Computed values

Calculations on Co2Ni3Si10 (#71) ((001)-plane biaxial strain: +1%) with PET-OMat-S (machine-learned potential) yield an energy difference ΔE with respect to the unstrained lattice of 1.835 meV atom⁻¹ and a half-trace of the in-plane stress tensor (compression negative) of 2.162 GPa.
With mBJ, we obtain for sinoite (Si2N2O) a calculated band-gap energy of 6.53 eV.
Calculations on BaAl2SnO6 (#155) (under 2.5 GPa pressure) with WC (remark: doubtful: the gap is so narrow that the bands may be inverted) yield a me* of 0.18 m_e.
With r2SCAN+D3(BJ), we obtain for InBBi2 (#160) (fixed InBSb2 cell) an electronic DOS in a window of about ±0.2 eV centered on the Fermi energy of 0.206 states/eV per atom and an average vF of 5.156 10⁵ m/s.
Calculations on cubic PbZrO3 (#221) with LDA yield a bulk modulus B0 of 182 GPa. In experiments on PbZrO3 (Pbam), the bulk modulus is 102 GPa.
With HSE06@PBE, we obtain for Cd3Mg2Se4Te (#8) a calculated band-gap energy of 1.79 eV.
With PET-OMat-S (machine-learned potential), we obtain for H4NBr phase IV a bulk modulus B0 of 25 GPa. When H4NBr (solid, Pm-3m) is measured, the bulk modulus is 16.6 GPa (single crystal, 300 K, from single-crystal elastic constants, cubic).
Calculations on ordered Sn0.5Si0.5O2 (#14) (under 8 GPa pressure) with PBEsol yield a longest Sn bond length in the first coordination shell of 2.080 Å and a volume change of -3.344 %.
With PBE, we obtain for omega-phase Ti (under 4 GPa pressure) a cell parameter a of 4.524 Å, a unit-cell edge length c of 2.800 Å, a mass density of 4.804 g/cm^3, a ⟨dNN⟩ of 2.675 Å, a min. Ti–1NN distance of 2.612 Å and a longest Ti bond length in the first coordination shell of 2.964 Å. Measurements on Ti (P63/mmc) at ambient pressure find a density of 4.5 g/cm³ (298 K). Measurements on Ti (ω, P6/mmm) at ambient pressure find a = 4.625, c = 2.813 Å.
With LAK, we obtain for TiReSe4 (#187) (remark: doubtful: it includes the strain energy of another functional's geometry) a formation energy from the elements of -0.55 eV/atom.
With WC, we obtain for Mn4N (#215) (remark: doubtful) an electronic DOS in a window of about ±0.2 eV centered on the Fermi energy of 1.296 states/eV per atom.
Calculations on ordered In0.5Ga1.5O3 (#146) (+0.75% strain applied along the [0001] axis) with GFN1-xTB (tight binding) yield a mean atomic volume of 11.1 A^3/atom.
Calculations on SnPtTe4 (#10) (-1.2% strain applied along the [010] axis) with PBE yield a mean atomic volume of 29.4 A^3/atom.
With LAK, we obtain for Hf2TiS6 (C2/m) (+1% biaxial strain in the (001) plane) a hole effective mass mh* harmonically averaged over directions of 0.742 m_e.
With MACE-MPA-0 (machine-learned potential), we obtain for ordered Sn0.75Si0.25S2 (#71) a formation energy from the elements of -0.19 eV/atom.
Calculations on Ge3Si (P3m1) with HSE06 yield a calculated direct gap Eg,dir of 0.528 eV.
With r2SCAN, we obtain for ZrHf3Si2Ge2 (Pm) an electronic DOS in a window of about ±0.2 eV centered on the Fermi energy of 0.252 states/eV per atom.
Calculations on MgZn5O6 (P3m1) (+3% uniaxial strain along [1-100]) with PBEsol yield an energy difference ΔE with respect to the unstrained lattice of 3.881 meV atom⁻¹ and a uniaxial stress (tension positive) of 3.649 GPa.
With PBE, we obtain for CaCu5-type LaNi5 (P6/mmm) (-0.8% biaxial strain in the (0001) plane) a calculated band-gap energy of 0.00 eV. Experimentally, unstrained LaNi5 (P6/mmm) has a band gap of 0 eV (a metal, no gap).
With Tersoff (force field), we obtain for wurtzite SiC (ε_biax = +1.6% in the (10-10) plane, all other strains zero) an energy difference ΔE with respect to the unstrained lattice of 9.273 meV atom⁻¹ and a half-trace of the in-plane stress tensor (compression negative) of 9.160 GPa.
Calculations on CdMnS2 (#8) (+2.4% strain applied along the [100] axis) with PBEsol yield a magnetic moment of 1.25 μB/atom.
Calculations on Si2GeSn (R3m) with PET-MAD-S 1.6 (machine-learned potential) (remark: without LO-TO splitting) yield a maximum zone-center phonon frequency (no LO-TO splitting) of 389 1/cm.
Calculations on Ga5P4As (I-4m2) with PBE yield a me* of 0.08 m_e.
Calculations on AlB3N4 (#25) with PBE+D3(BJ) yield a mean atomic volume of 9.9 A^3/atom.
Calculations on Ta3Mo3C4 (#156) ((0001)-plane biaxial strain: +0.8%) with PBE yield a cell parameter a of 3.142 Å, a unit-cell edge length c of 29.22 Å, a mass density of 11.68 g/cm^3, a ⟨dNN⟩ of 2.168 Å, a min. C–1NN distance of 2.071 Å and a longest C bond length in the first coordination shell of 2.259 Å.
With PBEsol, we obtain for CaIn2Si2 (#99) a mean atomic volume of 27.1 A^3/atom.
With PBEsol, we obtain for VAu4 (#87) ((110)-plane biaxial strain: -2.4%) a calculated band-gap energy of 0.00 eV.
Calculations on NaBiO2 (#15) with HSE06@PBE yield a calculated direct gap Eg,dir of 2.010 eV.
Calculations on WNbS2Te2 (#156) with rVV10 yield a calculated band-gap energy of 0.00 eV.
Calculations on Mg2AlTaO6 (Fm-3m) with MACE-MPA-0 (machine-learned potential) yield a formation energy from the elements of -2.65 eV/atom.
Calculations on ordered Sc0.5In0.5N (#12) ((001)-plane biaxial strain: -2%) with PBEsol (remark: doubtful) yield an energy difference ΔE with respect to the unstrained lattice of 12.95 meV atom⁻¹.
With PBEsol, we obtain for Y2O2Se (P-3m1) a mean atomic volume of 16.9 A^3/atom.